Computed values

* tetragonal Ba3ScS4Br (space group I4/mcm): DFT-PBE V/N 29.4 Å³ per atom
* TiSeBr (space group Pm): DFT-r2SCAN V/N 25.2 Å³ per atom
* tetragonal NaLiAl2Se4 (space group I-4): HSEsol V/N 24.6 Å³ per atom
* Ni2FeTaO6 (space group R3): r²SCAN+rVV10 V/N 10.3 Å³ per atom
* tetragonal YbIF (space group P4/nmm): DFT-PBE V/N 27.6 Å³ per atom
* trigonal SnO2 (space group P-3m1): r²SCAN+rVV10 V/N 13.2 Å³ per atom; vs lab value: SnO2 (P42/mnm): volume 11.91 Å³/atom (diffraction)
* rhombohedral CsMoCl6 (space group R-3m): DFT-r2SCAN V/N 30.4 Å³ per atom
* tetragonal KAgO (space group I4/mmm): r²SCAN+rVV10 V/N 21.4 Å³ per atom; vs lab value: volume 22.40 Å³/atom (diffraction)
* orthorhombic Li4Cr3O8 (space group F222): DFT-r2SCAN V/N 8.8 Å³ per atom
* trigonal RbGd2AsS2 (space group P-3m1): DFT-PBE V/N 27.6 Å³ per atom
* ScNbS2 (space group P63/mmc): DFT-r2SCAN V/N 16.4 Å³ per atom
* ZnSiO3 (space group Cmme): DFT-r2SCAN V/N 13.9 Å³ per atom; vs lab value: ZnSiO3 (C2/c): volume 11.05 Å³/atom (diffraction)
* cubic KCrO2 (space group Fd-3m): r²SCAN+U V/N 11.9 Å³ per atom; vs lab value: KCrO2 (R-3m): volume 11.97 Å³/atom (diffraction)
* rhombohedral Nb2FeCo3 (space group R-3m): DFT (LDA) V/N 12.0 Å³ per atom
* tetragonal LiMgRh2B (space group P4/mbm): DFT-PBE V/N 12.9 Å³ per atom
* Bi2Te3-type In2Te3 (space group R-3m): r²SCAN+rVV10 V/N 30.9 Å³ per atom; vs lab value: In2Te3 (F-43m): volume 35.18 Å³/atom (diffraction)